DFT results

WC gives tetragonal AlKS2 (No. 115) a V/N of 25.8 Å^3/atom.
DFT-PBEsol predicts that tetragonal AlAs4Ga2In (No. 111) has a V/N of 24.0 Å^3/atom.
r2SCAN+D3(BJ)-ATM gives YAlO3 (R-3) a V/N of 11.2 Å^3/atom. Experiment gives YAlO3 (P63/mmc) a volume of 12.34 Å³/atom (diffraction).
SevenNet-l3i5 (machine-learned potential) predicts that NbNi6Si (P-6m2) has a V/N of 11.6 Å^3/atom.